Relaxed structures from a DFT study of Au on B's site in BN (F-43m)

They can include metastable forms and reference structures, such as a clean host or a free molecule. Learned potentials proposed many of the starting structures, and made any amorphous part.

A periodic cell (AuB63N64, charge -1, net moment 1 μB), relaxed in HSE06 with forces of up to 0.19 eV/Å left:
128
Lattice="-7.2194 0 7.2194 0 7.2194 7.2194 -7.2194 7.2194 0" pbc="T T T"
N -2.707 2.707 2.708
N -4.512 4.512 2.708
N -6.316 6.316 2.723
N -8.122 8.121 2.723
B -3.61 3.609 3.612
B -9.029 5.408 3.621
B -5.414 5.414 3.617
B -7.219 7.219 3.616
B -9.025 9.024 3.617
B -5.409 9.03 3.62
N -4.514 2.705 4.514
N -6.314 4.511 4.516
N -2.706 4.513 4.514
N -8.123 6.315 4.517
N -4.51 6.315 4.516
N -9.928 8.123 4.516
N -6.316 8.122 4.517
N -8.125 9.926 4.516
B -5.417 3.607 5.421
B -7.219 5.412 5.417
B -3.605 5.418 5.421
B -9.027 7.219 5.417
B -5.412 7.219 5.417
B -10.833 9.02 5.421
B -7.22 9.025 5.417
B -9.021 10.831 5.421
N -6.323 2.711 6.321
N -8.123 4.515 6.316
N -4.511 4.513 6.317
N -9.926 6.315 6.316
N -6.317 6.317 6.318
N -2.706 6.324 6.322
N -11.732 8.114 6.322
N -8.122 8.121 6.318
N -4.513 8.122 6.316
N -9.927 9.925 6.318
N -6.315 9.923 6.316
N -8.116 11.726 6.321
B -7.222 3.608 7.222
B -9.027 5.413 7.221
B -5.413 5.414 7.222
B -10.834 7.216 7.222
B -7.219 7.219 7.221
B -3.605 7.221 7.222
B -9.026 9.024 7.222
B -5.412 9.025 7.221
B -10.829 10.828 7.224
B -7.217 10.829 7.222
B -12.608 9.053 7.251
B -9.05 12.603 7.251
N -8.121 2.716 8.119
N -9.927 4.513 8.122
N -6.316 4.515 8.122
N -11.727 6.318 8.118
N -8.122 6.317 8.12
N -4.513 6.316 8.122
N -9.925 8.121 8.122
N -6.317 8.12 8.12
N -2.711 8.12 8.118
N -8.122 9.923 8.122
N -4.512 9.924 8.123
N -11.704 9.954 8.127
N -9.954 11.703 8.127
N -6.318 11.721 8.119
N -13.351 8.317 8.354
N -8.307 13.339 8.354
B -9.023 3.611 9.022
B -10.83 5.416 9.022
B -7.22 5.413 9.026
B -9.026 7.218 9.026
B -5.413 7.219 9.026
B -10.821 9.026 9.033
B -7.218 9.024 9.026
B -3.609 9.022 9.022
B -12.632 10.838 9.033
B -9.026 10.819 9.033
B -5.415 10.827 9.022
B -10.837 12.631 9.033
B -12.601 7.241 9.069
B -14.419 9.063 9.071
B -7.239 12.594 9.071
B -9.057 14.416 9.069
N -8.125 4.513 9.924
N -9.927 6.315 9.924
N -6.315 6.315 9.92
N -8.123 8.123 9.92
N -4.512 8.123 9.924
N -9.928 9.927 9.923
N -6.314 9.925 9.924
N -11.73 11.73 9.923
N -11.699 8.121 9.96
N -13.537 9.961 9.962
N -8.121 11.696 9.961
N -9.959 13.536 9.96
B -9.021 5.418 10.829
B -10.831 7.223 10.828
B -7.219 7.219 10.828
B -9.031 9.031 10.818
B -5.418 9.019 10.829
B -14.435 10.827 10.828
B -10.829 10.828 10.829
B -7.223 10.83 10.828
B -12.627 12.626 10.818
B -10.827 14.434 10.829
N -8.119 6.32 11.718
N -9.967 8.124 11.688
N -6.32 8.118 11.718
N -11.731 9.926 11.728
N -8.123 9.969 11.685
N -13.535 11.687 11.686
N -9.927 11.731 11.728
N -11.691 13.533 11.688
B -9.059 7.264 12.59
B -10.837 9.032 12.628
B -7.262 9.065 12.588
B -12.626 10.819 12.627
B -9.032 10.838 12.627
B -14.396 12.592 12.588
B -10.82 12.625 12.628
B -12.599 14.394 12.59
N -8.349 8.359 13.304
N -13.309 13.298 13.304
N -9.967 9.968 13.533
N -11.691 11.69 13.533
Au -7.218 7.22 14.405
B -9.058 9.062 14.397
B -10.829 10.829 14.431
B -12.6 12.595 14.397

A periodic cell (AuB63N64, charge -2), relaxed in HSE06:
128
Lattice="-7.2194 0 7.2194 0 7.2194 7.2194 -7.2194 7.2194 0" pbc="T T T"
B -3.605 1.802 1.803
B -5.417 3.613 1.803
N -2.703 2.709 2.708
N -4.51 4.516 2.708
N -6.317 6.322 2.72
N -8.115 8.121 2.72
B -5.417 1.801 3.615
B -7.225 3.613 3.614
B -3.607 3.612 3.613
B -9.028 5.41 3.62
B -5.417 5.423 3.612
B -10.825 7.213 3.613
B -7.216 7.222 3.61
B -9.015 9.021 3.612
N -4.51 2.709 4.515
N -6.313 4.516 4.516
N -2.703 4.516 4.515
N -8.12 6.318 4.518
N -4.511 6.319 4.516
N -9.922 8.125 4.516
N -6.312 8.126 4.519
N -8.119 9.927 4.516
B -9.029 3.618 5.412
B -5.417 3.611 5.424
B -10.82 5.409 5.412
B -7.217 5.415 5.417
B -3.605 5.423 5.424
B -9.023 7.221 5.417
B -5.41 7.223 5.417
B -10.827 9.021 5.424
B -7.215 9.029 5.417
B -9.015 10.833 5.424
N -6.317 2.721 6.322
N -8.12 4.518 6.318
N -4.511 4.517 6.318
N -9.92 6.318 6.318
N -6.315 6.32 6.32
N -2.715 6.322 6.322
N -11.717 8.121 6.322
N -8.118 8.123 6.32
N -4.513 8.126 6.318
N -9.922 9.927 6.318
N -6.312 9.925 6.318
N -8.116 11.723 6.322
B -10.826 3.612 7.213
B -7.216 3.608 7.224
B -9.023 5.415 7.222
B -5.409 5.416 7.224
B -10.83 7.222 7.224
B -7.216 7.222 7.224
B -3.602 7.222 7.224
B -9.023 9.029 7.224
B -5.409 9.029 7.223
B -10.826 10.831 7.23
B -7.216 10.836 7.224
B -12.603 9.054 7.264
B -9.049 12.608 7.265
N -8.115 2.721 8.121
N -9.922 4.516 8.125
N -6.312 4.519 8.125
N -11.717 6.323 8.121
N -8.118 6.32 8.123
N -4.513 6.319 8.125
N -9.919 8.126 8.125
N -6.314 8.124 8.123
N -2.714 8.121 8.121
N -8.12 9.925 8.125
N -4.51 9.928 8.125
N -11.689 9.968 8.125
N -9.963 11.695 8.125
N -6.317 11.723 8.121
N -13.308 8.351 8.355
N -8.344 13.312 8.355
B -9.015 3.612 9.022
B -10.827 5.423 9.022
B -7.215 5.416 9.03
B -9.022 7.223 9.03
B -5.409 7.221 9.03
B -10.82 9.033 9.036
B -7.217 9.029 9.03
B -12.624 10.838 9.036
B -9.027 10.825 9.036
B -10.832 12.63 9.036
B -12.604 7.262 9.056
B -14.396 9.053 9.055
B -7.256 12.61 9.056
B -9.047 14.401 9.056
N -8.12 4.517 9.927
N -9.922 6.319 9.927
N -6.312 6.318 9.925
N -8.12 8.126 9.925
N -4.51 8.126 9.927
N -9.924 9.93 9.929
N -6.312 9.928 9.927
N -11.728 11.733 9.93
N -11.689 8.125 9.968
N -13.532 9.969 9.969
N -8.119 11.694 9.969
N -9.963 13.538 9.969
B -9.015 5.423 10.834
B -10.826 7.231 10.833
B -7.216 7.222 10.837
B -12.624 9.034 10.839
B -9.028 9.034 10.827
B -14.427 10.831 10.833
B -10.826 10.832 10.833
B -12.624 12.63 10.827
N -8.115 6.323 11.723
N -9.963 8.126 11.694
N -6.317 8.121 11.723
N -11.728 9.93 11.733
N -8.119 9.969 11.694
N -13.532 11.694 11.694
N -9.924 11.733 11.733
N -11.688 13.538 11.694
B -9.049 7.263 12.61
B -10.832 9.034 12.632
B -7.257 9.055 12.611
B -12.623 10.825 12.632
B -14.394 12.608 12.611
B -12.602 14.4 12.611
N -8.351 8.359 13.31
N -13.3 13.305 13.311
N -9.964 9.97 13.538
N -11.687 11.693 13.538
Au -7.215 7.222 14.429
B -9.048 9.054 14.403
B -12.604 12.609 14.403

A periodic cell (AuB63N64, charge +4), relaxed in HSE06 with forces of up to 0.16 eV/Å left:
128
Lattice="-7.2194 0 7.2194 0 7.2194 7.2194 -7.2194 7.2194 0" pbc="T T T"
B -1.876 1.867 0.011
B -3.614 3.606 0.014
B -5.351 5.347 0.01
Au -7.222 7.216 0.074
B -3.626 1.815 1.811
B -1.82 3.618 1.81
B -3.599 5.398 1.811
B -0.015 1.879 1.866
B -5.337 7.198 1.868
N -2.711 2.705 2.699
N -4.516 4.509 2.699
N -6.326 6.319 2.696
N -8.119 8.112 2.697
B -3.619 0.028 3.611
B -5.406 1.815 3.591
B -1.821 1.815 3.613
B -7.197 3.602 3.611
B -3.614 3.607 3.601
B -0.03 3.61 3.611
B -9.032 5.407 3.636
B -5.407 5.397 3.614
B -1.821 5.397 3.59
B -7.223 7.215 3.621
B -3.609 7.187 3.611
B -5.414 9.025 3.636
N -4.513 2.707 4.502
N -6.319 4.511 4.506
N -2.714 4.507 4.502
N -8.125 6.314 4.506
N -4.519 6.31 4.504
N -9.927 8.122 4.506
N -6.322 8.117 4.506
N -8.129 9.921 4.505
B -5.357 0.035 5.343
B -7.193 1.858 5.346
B -0.034 5.355 5.346
B -1.869 7.179 5.344
B -3.599 1.815 5.393
B -9.031 3.624 5.417
B -5.407 3.62 5.394
B -1.82 3.594 5.393
B -10.814 5.41 5.418
B -7.221 5.416 5.416
B -3.629 5.398 5.393
B -9.022 7.219 5.416
B -5.423 7.213 5.415
B -7.226 9.016 5.416
B -3.633 9.022 5.418
B -5.416 10.808 5.417
N -6.319 2.711 6.309
N -8.124 4.509 6.313
N -4.517 4.508 6.306
N -9.929 6.316 6.314
N -6.32 6.314 6.31
N -2.72 6.31 6.309
N -11.726 8.122 6.308
N -8.127 8.12 6.311
N -4.517 8.116 6.313
N -9.929 9.923 6.304
N -6.323 9.923 6.313
N -8.128 11.722 6.309
B -5.346 1.872 7.174
B -7.221 3.628 7.215
B -3.614 3.605 7.171
B -1.88 5.34 7.174
B -9.022 5.417 7.219
B -5.425 5.416 7.212
B -10.812 7.218 7.215
B -7.223 7.216 7.216
B -3.635 7.213 7.215
B -9.023 9.016 7.213
B -5.424 9.016 7.22
B -7.224 10.806 7.215
N -8.12 2.705 8.112
N -9.928 4.51 8.116
N -6.319 4.51 8.118
N -11.732 6.318 8.113
N -8.126 6.315 8.117
N -4.518 6.311 8.117
N -9.928 8.119 8.117
N -6.321 8.119 8.117
N -2.715 8.113 8.112
N -8.127 9.923 8.117
N -4.518 9.922 8.118
N -11.703 9.955 8.144
N -9.963 11.695 8.143
N -6.326 11.729 8.113
N -13.31 8.344 8.308
N -8.356 13.309 8.309
B -5.419 3.637 9.03
B -7.228 5.417 9.016
B -3.644 5.412 9.029
B -9.022 7.212 9.017
B -5.425 7.22 9.016
B -10.802 9.02 9.028
B -7.22 9.016 9.016
B -9.028 10.795 9.029
B -5.407 10.814 9.03
B -1.891 7.234 9.088
B -7.213 12.552 9.086
N -8.127 4.508 9.92
N -9.93 6.311 9.92
N -6.321 6.313 9.921
N -8.124 8.117 9.922
N -4.517 8.122 9.919
N -9.928 9.921 9.93
N -6.319 9.923 9.92
N -11.739 11.732 9.93
N -11.701 8.135 9.956
N -13.525 9.957 9.956
N -8.142 11.694 9.957
N -9.966 13.517 9.958
B -5.421 5.415 10.81
B -7.223 7.215 10.804
B -9.025 9.018 10.809
B -10.833 10.826 10.832
N -8.128 6.311 11.719
N -9.948 8.13 11.711
N -6.32 8.121 11.719
N -11.733 9.925 11.735
N -8.138 9.94 11.712
N -13.528 11.711 11.712
N -9.933 11.726 11.735
N -11.717 13.522 11.71
N -8.292 8.278 13.348
N -13.373 13.374 13.347
N -9.951 9.944 13.529
N -11.714 11.708 13.529

A periodic cell (AuB63N64, charge +3, net moment 1 μB), relaxed in HSE06 with forces of up to 0.11 eV/Å left:
128
Lattice="-7.2194 0 7.2194 0 7.2194 7.2194 -7.2194 7.2194 0" pbc="T T T"
B -3.614 3.607 0.009
B -3.626 1.812 1.814
B -1.819 3.62 1.814
B -3.601 5.401 1.814
B -0.02 1.871 1.858
B -5.352 7.197 1.857
N -2.712 2.706 2.705
N -4.515 4.508 2.704
N -6.324 6.317 2.7
N -8.122 8.115 2.7
B -3.614 0.015 3.608
B -5.411 1.809 3.603
B -1.819 1.812 3.615
B -7.207 3.605 3.608
B -3.614 3.607 3.608
B -0.021 3.608 3.608
B -9.029 5.409 3.627
B -5.408 5.401 3.615
B -1.816 5.404 3.603
B -7.223 7.216 3.619
B -3.613 7.197 3.608
B -5.417 9.023 3.627
N -4.515 2.705 4.508
N -6.319 4.51 4.507
N -2.712 4.508 4.508
N -8.125 6.314 4.507
N -4.518 6.312 4.507
N -9.929 8.121 4.506
N -6.321 8.118 4.507
N -8.127 9.922 4.506
B -5.353 0.003 5.354
B -3.602 1.81 5.4
B -7.22 1.869 5.352
B -9.034 3.628 5.413
B -5.41 3.618 5.4
B -1.817 3.595 5.4
B -0.007 5.344 5.352
B -10.811 5.405 5.413
B -7.22 5.416 5.415
B -3.625 5.403 5.4
B -9.024 7.219 5.415
B -5.423 7.214 5.415
B -1.874 7.21 5.354
B -7.226 9.016 5.415
B -3.635 9.028 5.413
B -5.412 10.804 5.413
N -6.324 2.711 6.313
N -8.125 4.513 6.313
N -4.516 4.51 6.308
N -9.927 6.314 6.313
N -6.321 6.314 6.312
N -2.717 6.316 6.313
N -11.729 8.116 6.313
N -8.126 8.118 6.312
N -4.52 8.118 6.313
N -9.93 9.923 6.308
N -6.322 9.92 6.313
N -8.122 11.721 6.313
B -5.356 1.864 7.184
B -7.225 3.627 7.218
B -3.614 3.606 7.184
B -1.871 5.349 7.184
B -9.024 5.415 7.222
B -5.423 5.416 7.215
B -10.813 7.214 7.218
B -7.223 7.216 7.218
B -3.633 7.218 7.218
B -9.024 9.016 7.214
B -5.422 9.017 7.222
B -1.886 9.099 7.223
B -7.221 10.805 7.218
B -5.341 12.552 7.223
N -8.126 2.713 8.116
N -9.929 4.51 8.121
N -6.321 4.512 8.118
N -11.727 6.312 8.116
N -8.125 6.314 8.119
N -4.519 6.314 8.118
N -9.928 8.118 8.118
N -6.321 8.118 8.119
N -2.72 8.12 8.116
N -11.709 9.95 8.134
N -8.125 9.92 8.118
N -4.517 9.922 8.121
N -9.957 11.702 8.135
N -6.32 11.719 8.116
N -13.345 8.314 8.299
N -8.321 13.337 8.299
B -5.42 3.631 9.026
B -7.227 5.417 9.021
B -3.638 5.412 9.025
B -9.023 7.212 9.021
B -5.424 7.22 9.021
B -10.809 9.02 9.025
B -7.219 9.016 9.021
B -9.027 10.801 9.026
B -5.409 10.812 9.033
B -1.875 7.235 9.076
B -7.208 12.562 9.078
N -8.128 4.512 9.925
N -9.928 6.311 9.925
N -6.322 6.315 9.924
N -11.71 8.129 9.946
N -8.125 8.117 9.924
N -4.518 8.121 9.925
N -13.531 9.95 9.946
N -9.93 9.922 9.922
N -6.319 9.921 9.925
N -11.736 11.729 9.922
N -8.135 11.702 9.946
N -9.956 13.523 9.946
B -5.417 5.409 10.808
B -7.223 7.216 10.816
B -9.03 9.024 10.807
B -10.833 10.826 10.827
N -8.121 6.318 11.735
N -9.958 8.132 11.703
N -6.326 8.114 11.735
N -11.736 9.922 11.726
N -8.137 9.951 11.702
N -13.528 11.7 11.702
N -9.93 11.729 11.726
N -11.708 13.52 11.703
N -8.34 8.334 13.358
N -13.326 13.317 13.358
N -9.965 9.958 13.529
N -11.701 11.694 13.529
Au -7.223 7.217 14.429

A periodic cell (AuB63N64, charge +2), relaxed in HSE06 with forces of up to 0.19 eV/Å left:
128
Lattice="-7.2194 0 7.2194 0 7.2194 7.2194 -7.2194 7.2194 0" pbc="T T T"
B -1.911 1.916 0.01
B -3.61 3.609 0.015
B -5.309 5.302 0.01
B -1.848 0.022 1.836
B -3.625 1.812 1.825
B -0.023 1.856 1.839
B -5.405 3.59 1.825
B -1.814 3.628 1.825
B -7.196 5.362 1.839
B -3.594 5.406 1.825
B -5.371 7.196 1.836
N -2.71 2.71 2.716
N -4.509 4.508 2.716
N -6.318 6.316 2.699
N -8.121 8.122 2.7
B -3.602 0.007 3.606
B -5.412 1.806 3.627
B -1.812 1.811 3.617
B -7.212 3.617 3.605
B -3.61 3.609 3.62
B -0.007 3.601 3.605
B -9.021 5.416 3.614
B -5.407 5.407 3.617
B -1.807 5.413 3.627
B -7.219 7.219 3.613
B -3.617 7.211 3.606
B -5.418 9.022 3.614
N -4.514 2.705 4.522
N -6.317 4.516 4.511
N -2.706 4.513 4.521
N -8.12 6.318 4.506
N -4.515 6.317 4.511
N -9.924 8.12 4.511
N -6.318 8.119 4.506
N -8.121 9.922 4.511
B -7.258 1.899 5.376
B -9.04 3.639 5.412
B -5.412 3.622 5.41
B -10.801 5.398 5.414
B -7.219 5.42 5.417
B -3.619 5.412 5.411
B -12.549 7.18 5.379
B -9.019 7.219 5.417
B -5.42 7.219 5.417
B -1.89 7.258 5.38
B -10.819 9.025 5.411
B -7.22 9.017 5.417
B -3.638 9.04 5.414
B -9.027 10.815 5.41
B -5.399 10.798 5.412
B -7.18 12.539 5.376
N -6.327 2.722 6.32
N -8.125 4.52 6.316
N -4.514 4.516 6.315
N -9.92 6.314 6.317
N -6.318 6.319 6.317
N -2.716 6.328 6.322
N -11.723 8.11 6.322
N -8.12 8.119 6.317
N -4.518 8.124 6.317
N -9.924 9.922 6.315
N -6.314 9.917 6.316
N -8.111 11.715 6.32
B -5.369 1.855 7.198
B -7.229 3.633 7.228
B -3.61 3.609 7.199
B -9.021 5.418 7.23
B -5.42 5.421 7.221
B -1.85 5.363 7.198
B -10.809 7.209 7.228
B -7.219 7.219 7.225
B -3.629 7.229 7.228
B -9.018 9.016 7.221
B -5.417 9.019 7.23
B -7.21 10.804 7.228
N -8.135 2.733 8.127
N -9.924 4.516 8.133
N -6.32 4.52 8.124
N -11.713 6.304 8.126
N -8.12 6.319 8.128
N -4.518 6.32 8.124
N -9.921 8.117 8.124
N -6.318 8.119 8.128
N -2.726 8.134 8.126
N -11.714 9.945 8.125
N -8.119 9.918 8.124
N -4.514 9.921 8.133
N -9.944 11.712 8.125
N -6.304 11.705 8.128
N -13.404 8.267 8.257
N -8.254 13.39 8.257
B -5.417 3.626 9.023
B -7.223 5.421 9.033
B -3.624 5.416 9.022
B -9.018 7.216 9.033
B -5.42 7.222 9.033
B -10.814 9.021 9.022
B -7.216 9.016 9.033
B -9.021 10.812 9.023
N -8.123 4.521 9.941
N -9.919 6.316 9.94
N -6.318 6.318 9.937
N -11.72 8.125 9.93
N -8.12 8.12 9.937
N -4.519 8.121 9.941
N -13.534 9.94 9.932
N -9.928 9.927 9.916
N -6.316 9.917 9.941
N -11.729 11.73 9.916
N -8.124 11.717 9.932
N -9.937 13.532 9.93
B -5.407 5.404 10.81
B -7.219 7.219 10.841
B -9.032 9.033 10.811
B -10.829 10.828 10.821
N -9.965 8.14 11.699
N -11.736 9.921 11.716
N -8.138 9.97 11.696
N -13.52 11.687 11.696
N -9.922 11.736 11.716
N -11.692 13.517 11.7
N -8.105 6.331 11.77
N -6.333 8.107 11.77
N -8.399 8.414 13.406
N -13.258 13.243 13.406
N -9.985 9.987 13.532
N -11.672 11.671 13.532
Au -7.221 7.22 14.226

A periodic cell (AuB63N64, charge +3, net moment 1 μB), relaxed in DD-RSH-CAM with forces of up to 0.14 eV/Å left:
128
Lattice="-7.2194 0 7.2194 0 7.2194 7.2194 -7.2194 7.2194 0" pbc="T T T"
B -3.613 3.606 0.009
B -3.627 1.813 1.815
B -5.408 3.592 1.815
B -1.819 3.62 1.815
B -3.599 5.4 1.815
B -1.876 0.019 1.859
B -0.022 1.871 1.861
B -5.35 7.195 1.859
N -2.713 2.706 2.705
N -4.515 4.507 2.704
N -6.323 6.316 2.699
N -8.123 8.116 2.7
B -3.615 0.015 3.608
B -5.411 1.809 3.604
B -1.82 1.813 3.617
B -7.207 3.605 3.608
B -3.614 3.607 3.608
B -0.021 3.608 3.608
B -9.029 5.409 3.626
B -5.408 5.399 3.617
B -1.816 5.404 3.605
B -7.223 7.215 3.619
B -3.612 7.198 3.608
B -5.417 9.023 3.626
N -4.515 2.705 4.508
N -6.319 4.51 4.507
N -2.712 4.508 4.508
N -8.125 6.315 4.506
N -4.518 6.312 4.507
N -9.929 8.121 4.506
N -6.322 8.117 4.505
N -8.127 9.922 4.507
B -7.225 12.56 5.35
B -5.35 0.002 5.352
B -3.602 1.811 5.399
B -7.221 1.872 5.35
B -9.035 3.63 5.413
B -5.41 3.618 5.4
B -1.817 3.595 5.4
B -10.81 5.404 5.413
B -7.221 5.416 5.416
B -3.625 5.402 5.399
B -9.023 7.219 5.416
B -5.424 7.214 5.416
B -1.878 7.212 5.352
B -7.226 9.015 5.415
B -3.637 9.028 5.414
B -5.412 10.802 5.413
N -6.324 2.709 6.313
N -8.125 4.513 6.313
N -4.517 4.51 6.308
N -9.927 6.315 6.313
N -6.321 6.314 6.313
N -2.716 6.316 6.313
N -11.73 8.116 6.312
N -8.126 8.118 6.313
N -4.52 8.118 6.314
N -9.929 9.922 6.307
N -6.322 9.92 6.313
N -8.122 11.723 6.313
B -5.355 1.864 7.183
B -7.226 3.626 7.219
B -3.613 3.607 7.184
B -1.872 5.348 7.183
B -9.024 5.415 7.223
B -5.423 5.417 7.215
B -10.814 7.213 7.219
B -7.223 7.216 7.219
B -3.633 7.219 7.218
B -9.023 9.016 7.215
B -5.423 9.017 7.222
B -1.889 9.101 7.224
B -7.22 10.806 7.219
B -5.338 12.55 7.224
N -8.127 2.712 8.116
N -9.929 4.51 8.122
N -6.321 4.512 8.118
N -11.727 6.311 8.117
N -8.125 6.314 8.12
N -4.518 6.315 8.118
N -9.928 8.117 8.118
N -6.321 8.118 8.12
N -2.72 8.121 8.117
N -11.71 9.949 8.134
N -8.125 9.92 8.118
N -4.517 9.922 8.121
N -9.956 11.703 8.134
N -6.319 11.72 8.116
N -13.347 8.31 8.297
N -8.319 13.341 8.298
B -5.42 3.63 9.027
B -7.227 5.417 9.021
B -3.638 5.413 9.026
B -9.023 7.212 9.021
B -5.424 7.22 9.021
B -10.809 9.02 9.025
B -7.219 9.016 9.021
B -9.027 10.801 9.026
B -7.205 12.561 9.081
N -8.129 4.512 9.925
N -9.927 6.311 9.926
N -6.322 6.315 9.924
N -11.711 8.127 9.944
N -8.124 8.117 9.924
N -4.519 8.121 9.925
N -13.533 9.949 9.945
N -9.93 9.922 9.92
N -6.318 9.92 9.926
N -11.737 11.729 9.921
N -8.133 11.703 9.944
N -9.955 13.525 9.944
B -5.416 5.408 10.806
B -7.223 7.216 10.817
B -9.03 9.024 10.806
B -10.833 10.826 10.827
N -8.12 6.319 11.738
N -9.958 8.133 11.702
N -6.326 8.113 11.737
N -11.737 9.922 11.725
N -8.138 9.952 11.701
N -13.528 11.699 11.701
N -9.929 11.73 11.725
N -11.708 13.519 11.702
N -8.346 8.339 13.355
N -13.32 13.312 13.355
N -9.964 9.957 13.53
N -11.701 11.694 13.53
Au -7.222 7.217 14.419

A periodic cell (AuB63N64, charge +2, net moment 2 μB), relaxed in DD-RSH-CAM with forces of up to 0.11 eV/Å left:
128
Lattice="-7.2194 0 7.2194 0 7.2194 7.2194 -7.2194 7.2194 0" pbc="T T T"
B -3.61 3.609 0.005
B -3.617 1.812 1.812
B -5.407 3.601 1.812
B -1.813 3.617 1.812
B -3.602 5.406 1.812
B -1.865 0.011 1.872
B -0.01 1.867 1.873
B -7.209 5.351 1.873
B -5.353 7.207 1.872
N -2.708 2.708 2.708
N -4.511 4.51 2.708
N -6.316 6.315 2.719
N -8.122 8.122 2.719
B -3.609 0.01 3.611
B -5.409 1.81 3.602
B -1.815 1.815 3.625
B -7.21 3.61 3.61
B -3.61 3.609 3.612
B -0.01 3.609 3.61
B -9.026 5.411 3.631
B -5.404 5.403 3.625
B -1.811 5.408 3.602
B -7.219 7.219 3.628
B -3.61 7.208 3.611
B -5.412 9.026 3.631
N -4.512 2.706 4.511
N -6.314 4.51 4.516
N -2.707 4.512 4.511
N -8.122 6.317 4.516
N -4.51 6.313 4.515
N -9.928 8.124 4.515
N -6.317 8.121 4.516
N -8.125 9.928 4.516
B -3.605 1.811 5.41
B -9.03 3.628 5.412
B -5.407 3.614 5.41
B -1.812 3.604 5.41
B -10.81 5.408 5.413
B -7.217 5.415 5.421
B -3.614 5.407 5.41
B -9.023 7.221 5.421
B -5.416 7.217 5.421
B -7.222 9.022 5.421
B -3.628 9.029 5.412
B -5.409 10.809 5.412
N -6.324 2.705 6.318
N -8.122 4.513 6.317
N -4.512 4.512 6.315
N -9.926 6.316 6.317
N -6.316 6.316 6.317
N -2.705 6.323 6.318
N -11.734 8.114 6.318
N -8.122 8.121 6.317
N -4.513 8.121 6.317
N -9.927 9.926 6.315
N -6.317 9.924 6.317
N -8.115 11.732 6.318
B -5.367 1.852 7.208
B -7.222 3.621 7.222
B -3.61 3.609 7.202
B -9.023 5.416 7.224
B -5.417 5.417 7.22
B -1.852 5.366 7.208
B -10.818 7.216 7.222
B -7.219 7.219 7.222
B -3.62 7.222 7.222
B -9.021 9.02 7.22
B -5.416 9.022 7.224
B -7.216 10.817 7.223
N -8.121 2.709 8.118
N -9.927 4.512 8.123
N -6.317 4.513 8.121
N -11.73 6.317 8.118
N -8.122 6.316 8.12
N -4.513 6.317 8.121
N -9.926 8.12 8.121
N -6.317 8.121 8.121
N -2.708 8.121 8.118
N -11.711 9.947 8.136
N -8.121 9.924 8.121
N -4.512 9.926 8.123
N -9.946 11.711 8.136
N -6.317 11.729 8.118
N -13.362 8.297 8.334
N -8.295 13.361 8.332
B -5.417 3.628 9.032
B -7.223 5.417 9.023
B -3.628 5.416 9.031
B -9.022 7.215 9.023
B -5.417 7.222 9.023
B -10.81 9.021 9.031
B -7.215 9.021 9.023
B -9.022 10.809 9.032
N -8.125 4.512 9.925
N -9.927 6.313 9.925
N -6.317 6.316 9.922
N -8.122 8.121 9.922
N -4.512 8.124 9.925
N -9.927 9.926 9.923
N -6.314 9.926 9.925
N -11.731 11.731 9.923
N -11.704 8.125 9.954
N -13.533 9.953 9.954
N -8.125 11.704 9.954
N -9.953 13.532 9.954
B -5.411 5.41 10.809
B -7.219 7.219 10.814
B -9.028 9.028 10.809
B -10.829 10.829 10.829
N -8.119 6.319 11.724
N -9.958 8.128 11.697
N -6.32 8.119 11.725
N -11.732 9.925 11.729
N -8.128 9.958 11.697
N -13.53 11.699 11.697
N -9.926 11.732 11.729
N -11.7 13.528 11.697
B -7.213 5.351 12.564
B -9.085 7.224 12.565
B -5.354 7.214 12.565
B -7.226 9.086 12.564
N -8.336 8.336 13.319
N -13.323 13.32 13.319
N -9.959 9.959 13.532
N -11.699 11.698 13.531
Au -7.219 7.219 14.431
B -9.089 9.089 14.427
B -12.569 12.568 14.427
